{"compound": "ZnGaAlSeS₂Te", "space_group": "P1", "method": "HISS", "volume [Å³/atom]": 24}
{"compound": "silver mercury tin selenide (Ag₂HgSnSe₄)", "space_group": "I4̄2m", "method": "LDA", "volume [Å³/atom]": 27, "observed": "Ag2HgSnSe4 (Pmn21): volume = 27.13 Å³/atom (diffraction)"}
{"compound": "rubidium calcium chloride (RbCa₂Cl₅)", "space_group": "Immm", "system": "under 6 GPa", "method": "LDA", "volume [Å³/atom]": 22}
{"compound": "C16 Zr2Ni", "space_group": "I4/mcm", "method": "HSE12s", "volume [Å³/atom]": 18, "observed": "volume = 18.47 Å³/atom (diffraction)"}
{"compound": "titanium vanadium tantalum carbide (TiV₂TaC₄)", "space_group": "R3m", "method": "HSE06", "volume [Å³/atom]": 10}
{"compound": "calcium gold copper phosphide (Ca₂AuCuP₂)", "space_group": "P6̄m2", "system": "-0.5% (101̄0) biaxial strain", "method": "PBEsol", "volume [Å³/atom]": 19}
{"compound": "TaGeAs", "space_group": "P3₂12", "method": "OFR2", "volume [Å³/atom]": 16}
{"compound": "intermetallic MgSc₃Ru₂", "space_group": "P4/mmm", "method": "PET-OMat-S (machine-learned potential)", "volume [Å³/atom]": 19}
{"compound": "intermetallic TaVIr₆Al₄", "space_group": "I4/mmm", "system": "-1.2% [001] uniaxial strain", "method": "PBEsol", "volume [Å³/atom]": 14}
{"compound": "sodium lithium strontium selenide (NaLiSrSe₂)", "space_group": "P3m1", "method": "PBEsol", "volume [Å³/atom]": 25}
{"compound": "rutile RuO₂", "system": "+1% (110) biaxial strain", "method": "r2SCAN+SOC", "volume [Å³/atom]": 11, "observed": "unstrained RuO2 (P42/mnm): volume = 10.45 Å³/atom (diffraction)"}
{"compound": "indium gold iodide (InAuI₂)", "space_group": "C2/m", "system": "+1% [100] uniaxial strain", "method": "HSE06", "volume [Å³/atom]": 42}
{"compound": "Ta₂Hf₂GeSi", "space_group": "P4mm", "method": "PET-MAD-S 1.6 (machine-learned potential)", "volume [Å³/atom]": 18}
{"compound": "intermetallic LaY₂Al₉", "space_group": "R3̄m", "method": "r²SCAN", "volume [Å³/atom]": 20}
{"compound": "potassium rubidium platinum hydride (KRb₃Pt₂H₄)", "space_group": "P4̄m2", "system": "-1.6% [100] uniaxial strain", "method": "PBEsol", "volume [Å³/atom]": 25}
{"compound": "Pb₂Zn₄S₅Se", "space_group": "R3m", "method": "PET-MAD-S 1.6 (machine-learned potential)", "volume [Å³/atom]": 24}
{"compound": "TlSe₃Cl", "space_group": "R3m", "method": "r²SCAN", "volume [Å³/atom]": 32}
{"compound": "barium palladium oxide (BaPdO₃)", "space_group": "Pm3̄m", "method": "r²SCAN", "volume [Å³/atom]": 13}
{"compound": "intermetallic YIr₂Ga₂", "space_group": "I4/mmm", "method": "OFR2", "volume [Å³/atom]": 17}
{"compound": "intermetallic LaIr₃Zn₂", "space_group": "P6/mmm", "method": "WC", "volume [Å³/atom]": 17}
{"compound": "calcium tantalum germanide (CaTaGe)", "space_group": "P4/nmm", "method": "PET-OMAD-S (machine-learned potential)", "volume [Å³/atom]": 21}
{"compound": "Sn2SiGe", "space_group": "Imm2", "method": "LDA", "volume [Å³/atom]": 26}
{"compound": "Mg2Cd3Te5", "space_group": "I-4m2", "system": "+1.6% uniaxial strain along [100]", "method": "PET-OMat-S (machine-learned potential)", "volume [Å³/atom]": 36}
{"compound": "BeCdSeTe", "space_group": "Cc", "method": "PBEsol", "volume [Å³/atom]": 24}